We ran DFT-LDA on ordered Ba$_{0.5}$Ca$_{0.5}$HfO$_{3}$ [Fm$\bar{3}$m, #225] and found that its atomic volume is 14 Å³/atom.

When BaHgPb [C2/m, #12] (+4.5% biaxial strain parallel to (001)) is calculated with r²SCAN, the largest Pb–ligand distance in the first coordination shell is 3.391 Å and the lattice strain perpendicular to the (001) planes is -2.073 %.

We ran optB86b-vdW on cubic TiC and found that its mean density of states in a window of roughly ±0.2 eV centred on E$_{F}$ is 0.150 states/eV per atom.

When YSc$_{3}$AlN$_{5}$ [R3m, #160] is calculated with MACE-MPA-0+D3(BJ) (machine-learned potential), the atomic volume is 11 Å³/atom.

We ran GGA-PBEsol on CdZnS2 [P63mc] (+2% biaxial strain in the (10-10) plane) (remark: without LO-TO splitting) and found that its highest Γ-point phonon frequency is 327 cm^-1.

When a 2D form of BiSbSeTe$_{2}$ is calculated with r²SCAN (remark: doubtful), the valence band maximum below the vacuum level is 5.4 eV.

When BaHfSe2 [R3m] is calculated with GGA-PBEsol, the computed bandgap is 0.0 eV.

We ran r²SCAN on a 2D form of NbMoSe$_{4}$ (under an in-plane biaxial strain of +2.25%) and found that its mean density of states in a window of roughly ±0.2 eV centred on E$_{F}$ is 0.515 states/eV per atom.

We ran GGA-PBEsol on HfZrCN [R3m, #160] (-2.25% biaxial strain parallel to (0001)) and found that its mean density of states in a window of roughly ±0.2 eV centred on E$_{F}$ is 0.241 states/eV per atom, its average band velocity magnitude at E$_{F}$ is 8.362 10⁵ m/s, its energy relative to the unstrained structure is 21.36 meV per atom and its average of the two in-plane principal stresses (tension taken as positive) is -13.03 GPa.

When Li$_{4}$HfCO$_{6}$ [C2, #5] is calculated with r2SCAN+rVV10 (remark: doubtful), the directional harmonic mean hole mass ⟨1/m$_{h}$*⟩⁻¹ is 2.350 m_e.

We ran optB88-vdW on NbW [Cmmm, #65] (-1.5% uniaxial strain parallel to [010]) and found that its atomic volume is 17 Å³/atom.

When NbW2MoS8 [P3m1] (-1% biaxial strain in the (0001) plane) is calculated with PBE+D3(BJ), the cell length a is 3.155 Å, the c is 24.11 Å, the density is 6.496 g/cc, the average nearest-neighbor distance ⟨d$_{NN}$⟩ is 2.412 Å, the shortest S–X distance (X in the first shell) is 2.400 Å and the largest S–ligand distance in the first coordination shell is 2.435 Å.

When hcp Mg [P63/mmc] (-1.6% biaxial strain in the (11-20) plane) is calculated with GGA-PBEsol, the lattice strain perpendicular to the (11$\bar{2}$0) planes is 0.915 %.

When a 2D form of CuCl$_{2}$ is calculated with r²SCAN, the mean density of states in a window of roughly ±0.2 eV centred on E$_{F}$ is 1.093 states/eV per atom and the maximum spin magnetic moment on a single atom is 0.000 Bohr magnetons.

We ran GGA-PBEsol on AlGaAs2 [P4/mmm] and found that its atomic volume is 18 Å³/atom.

When ZnSnN$_{2}$ [R3m, #160] (+1% biaxial strain parallel to (0001)) is calculated with r²SCAN, the cell length a is 3.425 Å, the c is 16.32 Å, the density is 6.371 g/cc, the average nearest-neighbor distance ⟨d$_{NN}$⟩ is 2.048 Å, the shortest Zn–X distance (X in the first shell) is 2.048 Å and the largest Zn–ligand distance in the first coordination shell is 2.105 Å.

When Hg2SSe [P3m1] (-3.6% biaxial strain in the (0001) plane, other dimensions held) is calculated with GGA-PBEsol, the average of the two in-plane principal stresses (tension taken as positive) is -5.080 GPa.

When CaTaVO$_{6}$ [F$\bar{4}$3m, #216] is calculated with GGA-PBE, the atomic volume is 13 Å³/atom.

We ran r²SCAN on SbAlSe$_{2}$Te [R3m, #160] and found that its directional harmonic mean hole mass ⟨1/m$_{h}$*⟩⁻¹ is 0.291 m_e.

We ran HSE on rock-salt SnTe (1.5 GPa) (remark: doubtful: the step to a band edge, which was taken from another method's bands, may not hold here) and found that its computed bandgap is 0.0 eV. In the lab, SnTe (Fm-3m) at ambient pressure shows a band gap of 0.18 eV.

When Pb$_{3}$ZrTi$_{2}$O$_{9}$ [P$\bar{3}$m1, #164] is calculated with GGA-PBE, the atomic volume is 13 Å³/atom.

When Nb2O5 [I4/mmm] is calculated with GGA-PBEsol, the ΔE$_{f}$ is -2.6 eV per atom. Experimentally, Nb2O5 (phase not stated) has a formation enthalpy of -1901 kJ/mol (298 K).

We ran PBE+D3(BJ) on Al2TeSe [R3m] and found that its computed smallest direct gap is 1.258 eV.

When ordered HfS$_{1.5}$Se$_{0.5}$ [Imm2, #44] is calculated with MACE-MPA-0 (machine-learned potential), the ΔE$_{f}$ is -1.5 eV per atom.

When Heusler MnCo$_{2}$Ge is calculated with GGA-PBEsol, the C$_{12}$ is 186.7 GPa, the C$_{44}$ is 144.0 GPa, the maximum spin magnetic moment on a single atom is 2.906 Bohr magnetons, the ν$_{VRH}$ is 0.304, the longitudinal acoustic velocity (polycrystalline average) is 6.397 km s⁻¹ and the isotropic aggregate V$_{S}$ is 3.397 km s⁻¹. Measurements on MnCo2Ge (Fm-3m) find an ordered moment of 3.25 μB (for Mn, XMCD).

When Hf3Zr3AlGe [R-3] (on the lattice of Hf3Zr3AlSn) is calculated with GGA-PBEsol, the mean density of states in a window of roughly ±0.4 eV centred on E$_{F}$ is 1.142 states/eV per atom.

When CaV$_{2}$O$_{6}$ [C2/m, #12] (-1% uniaxial strain parallel to [001]) is calculated with GGA-PBEsol, the largest O–ligand distance in the first coordination shell is 1.985 Å.

We ran r²SCAN on Cu$_{2}$MgSnS$_{4}$ [P$\bar{3}$m1, #164] (remark: doubtful: it includes the strain energy of another functional's geometry) and found that its ΔE$_{f}$ is -0.5 eV per atom.

We ran GGA-PBEsol on ordered Sn$_{0.25}$Si$_{0.75}$O$_{2}$ [Immm, #71] (remark: doubtful: it includes the strain energy of another functional's geometry) and found that its ΔE$_{f}$ is -2.4 eV per atom.

When Ga7AlN8 [P3m1] (-1% biaxial strain in the (0001) plane) is calculated with GGA-PBEsol, the cell length a is 3.141 Å, the c is 20.75 Å, the density is 5.875 g/cc, the average nearest-neighbor distance ⟨d$_{NN}$⟩ is 1.923 Å, the shortest Al–X distance (X in the first shell) is 1.892 Å and the largest Al–ligand distance in the first coordination shell is 1.906 Å.

When TaTe2 [Pa-3] is calculated with r2SCAN+rVV10 (remark: doubtful: it includes the strain energy of another functional's geometry), the ΔE$_{f}$ is 0.0 eV per atom.

When SrSc$_{2}$TiO$_{6}$ [Imm2, #44] is calculated with GGA-PBEsol, the lowest zone-center optical phonon frequency (negative if imaginary) is 104.0 cm^-1, the average high-frequency dielectric constant is 4.874 and the directionally averaged long-wavelength refractive index is 2.208.